r²SCAN+rVV10 predicts that Li₂Mn₂OSe₂ (space group I4/mmm) has a largest atomic magnetic moment of 3.94 Bohr magnetons, a saturation magnetization of 0.00 T and an energy advantage of parallel spin alignment over the best alternative arrangement of -164 meV per magnetic atom.
DFT-r2SCAN predicts that GdBeB (space group P63/mmc) has a largest atomic magnetic moment of 7.15 Bohr magnetons, a saturation magnetization of 1.97 T, a Fermi-level spin polarization magnitude of 10 % and an energy advantage of parallel spin alignment over the best alternative arrangement of 43 meV per magnetic atom.
r²SCAN+U gives Ni₉O₈F₂ (space group C2/m) (remark: the magnetic order is undecided) a largest atomic magnetic moment of 1.68 Bohr magnetons, a saturation magnetization of 0.00 T and an energy advantage of parallel spin alignment over the best alternative arrangement of -90 meV per magnetic atom.
r²SCAN+U gives ordered Cs₀.₅Rb₀.₅NiF₃ (space group Fm3̄m) a largest atomic magnetic moment of 1.76 Bohr magnetons, a saturation magnetization of 0.00 T and an energy advantage of parallel spin alignment over the best alternative arrangement of -56 meV per magnetic atom.
DFT-PBE predicts that PuRu₂Si₂ (space group I4/mmm) has a largest atomic magnetic moment of 4.93 Bohr magnetons, a saturation magnetization of 0.72 T, a Fermi-level spin polarization magnitude of 69 % and an energy advantage of parallel spin alignment over the best alternative arrangement of 47 meV per magnetic atom.
DFT-r2SCAN predicts that ScZr₂Si₂ (space group P4/mbm) has a largest atomic magnetic moment of 0.18 Bohr magnetons, a saturation magnetization of 0.10 T, a Fermi-level spin polarization magnitude of 13 % and an energy advantage of parallel spin alignment over the best alternative arrangement of 7 meV per magnetic atom.
r²SCAN+rVV10 gives EuHgSn (space group P6₃mc) a largest atomic magnetic moment of 6.87 Bohr magnetons, a saturation magnetization of 1.01 T, a Fermi-level spin polarization magnitude of 64 % and an energy advantage of parallel spin alignment over the best alternative arrangement of 4 meV per magnetic atom.
DFT-r2SCAN gives CuNiF₄ (space group I4₁md) a largest atomic magnetic moment of 1.69 Bohr magnetons, a saturation magnetization of 0.00 T and an energy advantage of parallel spin alignment over the best alternative arrangement of -30 meV per magnetic atom.
DFT-PBE gives CoAlCr₂O₆ (space group R3) a largest atomic magnetic moment of 2.20 Bohr magnetons, a saturation magnetization of 0.00 T and an energy advantage of parallel spin alignment over the best alternative arrangement of -121 meV per magnetic atom.
r²SCAN+U gives La₂MnPdO₆ (space group P2₁/c) a largest atomic magnetic moment of 3.02 Bohr magnetons, a saturation magnetization of 0.46 T and an energy advantage of parallel spin alignment over the best alternative arrangement of 10 meV per magnetic atom.
r²SCAN+rVV10 predicts that Cd₂Mn₅Fe₂S₁₀ (space group C2) has a largest atomic magnetic moment of 4.07 Bohr magnetons, a saturation magnetization of 0.42 T and an energy advantage of parallel spin alignment over the best alternative arrangement of -303.4 meV per magnetic atom.
DFT-PBE gives CaMn₂As₂ (space group P3̄m1) a largest atomic magnetic moment of 3.48 Bohr magnetons, a saturation magnetization of 0.00 T, a Fermi-level spin polarization magnitude of 0.0 % and an energy advantage of parallel spin alignment over the best alternative arrangement of -278.8 meV per magnetic atom.
r²SCAN+U gives Ba4Fe3O10 (space group Cmce) (remark: the magnetic order is undecided) a largest atomic magnetic moment of 3.52 Bohr magnetons, a saturation magnetization of 0.61 T, a Fermi-level spin polarization magnitude of 89 % and an energy advantage of parallel spin alignment over the best alternative arrangement of 0.4 meV per magnetic atom.
DFT-r2SCAN gives BaFe2OSe2 (space group P4/mmm) a largest atomic magnetic moment of 3.20 Bohr magnetons, a saturation magnetization of 0.00 T and an energy advantage of parallel spin alignment over the best alternative arrangement of -34 meV per magnetic atom. Experimentally, BaFe2OSe2 (Pmmn) has an ordered moment of 3.39 μB (for Fe, 2 K, neutron powder diffraction).
DFT-r2SCAN gives VCr₄GeB₂ (space group I4/mcm) a largest atomic magnetic moment of 0.97 Bohr magnetons, a saturation magnetization of 0.44 T and a Fermi-level spin polarization magnitude of 53 %.
r²SCAN+U gives BaFeSi₂O₆ (space group I4/m) a largest atomic magnetic moment of 3.44 Bohr magnetons, a saturation magnetization of 0.00 T and an energy advantage of parallel spin alignment over the best alternative arrangement of -14 meV per magnetic atom.
r²SCAN+U predicts that Ba₄Fe₄O₁₁ (space group Amm2) has a largest atomic magnetic moment of 3.78 Bohr magnetons, a saturation magnetization of 0.00 T and an energy advantage of parallel spin alignment over the best alternative arrangement of -81 meV per magnetic atom.
DFT-r2SCAN gives FeRuO3F2 (space group P-1) a largest atomic magnetic moment of 3.65 Bohr magnetons, a saturation magnetization of 0.30 T and an energy advantage of parallel spin alignment over the best alternative arrangement of 1 meV per magnetic atom.
DFT-r2SCAN predicts that CrFeAs (space group F-43m) has a largest atomic magnetic moment of 3.05 Bohr magnetons, a saturation magnetization of 0.26 T and a Fermi-level spin polarization magnitude of 93 %. In the lab, CrFeAs (P-62m) shows an ordered moment of 0.89 μB (single crystal, for Cr, 2.5 K, single-crystal neutron diffraction).
r²SCAN+U predicts that Sr₂Fe₄Cr₂O₁₁ (space group C2) has a largest atomic magnetic moment of 3.70 Bohr magnetons, a saturation magnetization of 0.00 T and an energy advantage of parallel spin alignment over the best alternative arrangement of -217 meV per magnetic atom.
DFT-r2SCAN gives Mn₂TlSbTe (space group I4₁md) a largest atomic magnetic moment of 4.18 Bohr magnetons, a saturation magnetization of 0.00 T and an energy advantage of parallel spin alignment over the best alternative arrangement of -329 meV per magnetic atom.
DFT-r2SCAN predicts that LiNi₂FeO₄ (space group I4/mmm) has a largest atomic magnetic moment of 3.84 Bohr magnetons, a saturation magnetization of 0.00 T and an energy advantage of parallel spin alignment over the best alternative arrangement of -182 meV per magnetic atom.
DFT-r2SCAN gives manganese orthosilicate (Mn₂SiO₄) (space group Cmcm) a largest atomic magnetic moment of 3.98 Bohr magnetons, a saturation magnetization of 0.00 T and an energy advantage of parallel spin alignment over the best alternative arrangement of -72.4 meV per magnetic atom. In the lab, Mn2SiO4 (orthorhombic, Pnma) shows an ordered moment of 5 μB (for Mn, 4.2 K).
DFT-r2SCAN predicts that europium borate (EuBO₃) (space group R3̄c) has a largest atomic magnetic moment of 5.98 Bohr magnetons and a saturation magnetization of 1.11 T.
DFT-r2SCAN gives Ag₃CuF₆ (space group Fm3̄m) a largest atomic magnetic moment of 1.00 Bohr magnetons, a saturation magnetization of 0.00 T and an energy advantage of parallel spin alignment over the best alternative arrangement of -64 meV per magnetic atom.
DFT-PBE predicts that MnPtF₆ (space group R3̄) has a largest atomic magnetic moment of 3.83 Bohr magnetons, a saturation magnetization of 0.00 T and an energy advantage of parallel spin alignment over the best alternative arrangement of -47 meV per magnetic atom.
r²SCAN+U predicts that CuCrO(AsO₄) (space group C2/c) has a largest atomic magnetic moment of 2.43 Bohr magnetons, a saturation magnetization of 0.26 T and an energy advantage of parallel spin alignment over the best alternative arrangement of -28 meV per magnetic atom.
DFT-PBE predicts that Fe₂CuGe₂ (space group Pmma) has a largest atomic magnetic moment of 1.52 Bohr magnetons, a saturation magnetization of 0.00 T, a Fermi-level spin polarization magnitude of 0.0 % and an energy advantage of parallel spin alignment over the best alternative arrangement of -52 meV per magnetic atom.
r²SCAN+rVV10 predicts that Zr₃Co₄Sn₃ (space group Imm2) has a largest atomic magnetic moment of 1.44 Bohr magnetons, a saturation magnetization of 0.00 T and a Fermi-level spin polarization magnitude of 0.0 %.
DFT-r2SCAN gives HfFe₄Si₂ (space group Pnnm) a largest atomic magnetic moment of 2.34 Bohr magnetons, a saturation magnetization of 0.00 T, a Fermi-level spin polarization magnitude of 0.0 % and an energy advantage of parallel spin alignment over the best alternative arrangement of -2 meV per magnetic atom.
DFT-r2SCAN predicts that MoMn₂FeAs₂ (space group P4̄m2) has a largest atomic magnetic moment of 3.77 Bohr magnetons, a saturation magnetization of 0.00 T, a Fermi-level spin polarization magnitude of 0.0 % and an energy advantage of parallel spin alignment over the best alternative arrangement of -60 meV per magnetic atom.
r²SCAN+rVV10 gives Na2LaGdTe4 (space group P2/m) a largest atomic magnetic moment of 7.03 Bohr magnetons, a saturation magnetization of 0.00 T and an energy advantage of parallel spin alignment over the best alternative arrangement of -1 meV per magnetic atom.